First-principles data

revPBE predicts that Al4CuIr (P4/mmm) has a density of electronic states g(E) within roughly 0.2 eV on either side of the Fermi level of 0.415 states/eV per atom.
DFT (PBE) gives Mg2ScV (Pmmm) (opposite spins on successive (001) layers) a net magnetization of 0.0 Bohr magnetons per atom.
PBE+D3(BJ) gives β-gallium(II) sulfide (P63/mmc) (biaxially strained by +1.5% in the (0001) plane) a strain-induced change in total energy of 3.616 meV atom⁻¹ and an average in-plane stress (σ_xx + σ_yy)/2 (tensile > 0) of 1.899 GPa.
PET-MAD-S 1.6+D3(BJ) (machine-learned potential) predicts that CdI2-type magnesium bromide (P-3m1) (biaxially strained by -1% in the (0001) plane) has a cell volume per atom of 26 Å3/atom.
When MoB (I41/amd) is measured, the band gap is 0 eV (α, metallic, no gap). AM05 gives tetragonal molybdenum monoboride a calculated E_gap of 0.0 eV.
PBE+D3(BJ) gives Bi2SbTe3 (P3m1) a cell volume per atom of 33 Å3/atom.
r2SCAN meta-GGA predicts that Co7Ge6Ti4 (Im-3m) (under 6 GPa) has a cell volume per atom of 12 Å3/atom.
DFT-LDA gives O6Pb2ScTa (Amm2) (remark: doubtful: it includes the strain energy of another functional's geometry) a formation energy from the elements of -2.7 eV/atom.
Experimentally, HgTe (F-43m) has a Poisson's ratio of 0.344 (isotropic average of measured elastic constants) and a longitudinal speed of sound of 2.76 km/s (298 K). Experimentally, HgTe (sphalerite, F-43m) has a Debye temperature of 142 K (0 K). PET-OMat-S (machine-learned potential) gives wurtzite mercury telluride an elastic constant C44 of 11.38 GPa, a Poisson's ratio (Voigt–Reuss–Hill average) of 0.317, a longitudinal wave velocity of the polycrystalline aggregate of 2.589 km s⁻¹, an aggregate shear-wave velocity V_S of 1.341 km s⁻¹ and an elastic Debye temperature θ_D of 134.1 K.
HSE06 hybrid DFT gives Al2InN3 (P-3m1) a calculated direct gap E_g,dir of 3.922 eV.
PET-OMat-S (machine-learned potential) predicts that Al3Co4Ti (Im-3m) has a frequency of the lowest Γ-point optical mode (negative values denote imaginary frequencies) of 171.8 cm^-1.
PET-MAD-S 1.6 (machine-learned potential) predicts that AgAsBe (P63/mmc) (remark: without LO-TO splitting) has a highest Γ-point phonon frequency of 582 cm^-1.
r2SCAN meta-GGA gives ordered Si0.5Ge2.5P4 (Pm) (under 4 GPa) a cell volume per atom of 21 Å3/atom.
HSE06@PBE gives yttrium orthoaluminate (YAlO3) (I4/mcm) a calculated direct gap E_g,dir of 5.565 eV.
revPBE+D3 gives Al4GeO8 (C2/m) (at the lattice parameters of Ga4GeO8) a calculated E_gap of 2.6 eV.
DFT (PBEsol) gives O6PbSrTi2 (P4mm) (-1.5% strain applied along the [110] axis) (remark: doubtful) a hole conductivity effective mass (directional harmonic mean) of 1.465 m0.
AM05 gives ordered Ni2Ge0.5Sn0.5 (P-6m2) (under 7.5 GPa) a cell volume per atom of 12 Å3/atom.
DFT-LDA gives MnNiO7V2 (C2) a formation energy from the elements of -2.3 eV/atom.
revPBE+D3 gives Cd3HgSTe3 (Imm2) a cell volume per atom of 32 Å3/atom.
In experiments on unstrained CaCN2 (R-3m), the highest zone-centre phonon is 2031 cm⁻¹ (powder, IR absorption). DFT (PBEsol) gives calcium cyanamide (CaCN2) (R-3m) (biaxially strained by +0.5% in the (0001) plane) (remark: without LO-TO splitting) a highest Γ-point phonon frequency of 2070 cm^-1.
DFT (PBEsol) gives IrPtTaW (Pmm2) a calculated E_gap of 0.0 eV.
DFT (PBEsol) predicts that Rh6TaW (P4/mmm) has a cell volume per atom of 14 Å3/atom.
As measured, ZnTe (P63mc) has a band gap of 2.3 eV (nanostructure, micro-photoluminescence of single nanowires at room temperature). GLLB-SC predicts that wurtzite ZnTe (P63mc) has a calculated direct gap E_g,dir of 1.839 eV.
DFT (PBEsol) gives YIn2Cu3O6 (C2/m) (-1.2% uniaxial strain along [001]) a first-shell In bond distance (max.) of 2.194 Å and a mean lateral strain ε_lat of 0.541 %.
SevenNet-l3i5 (machine-learned potential) gives Zn5S2Se2Te (Imm2) a formation energy from the elements of -0.7 eV/atom.
DFT (PBE) gives AsMgNa (P4/nmm) (-0.75% strain applied along the [001] axis) (remark: without LO-TO splitting) a highest Γ-point phonon frequency of 304 cm^-1.
HSE06@PBE gives Al2HfMgO6 (Imm2) a calculated E_gap of 5.7 eV.
MACE-MPA-0 (machine-learned potential) gives Hf2N4NbZr (Pmm2) a compression modulus of 269 GPa.
DFT (PBEsol) predicts that BaCuO5RuY (P4mm) (biaxially strained by +0.8% in the (001) plane) has an out-of-plane strain normal to (001) of -0.762 %.
MACE-MPA-0 (machine-learned potential) gives Co2PdSi6 (P-3m1) (remark: without LO-TO splitting) a highest Γ-point phonon frequency of 369 cm^-1.
r2SCAN meta-GGA gives F4KNaNi (Fmm2) (biaxially strained by -1% in the (001) plane) a largest atomic spin magnetic moment of 1.698 μ_B, a strain-induced change in total energy of 1.534 meV atom⁻¹ and an average in-plane stress (σ_xx + σ_yy)/2 (tensile > 0) of -1.450 GPa.
DFT (PBEsol) gives AlGa2PAs2 (Imm2) a formation energy from the elements of -0.4 eV/atom.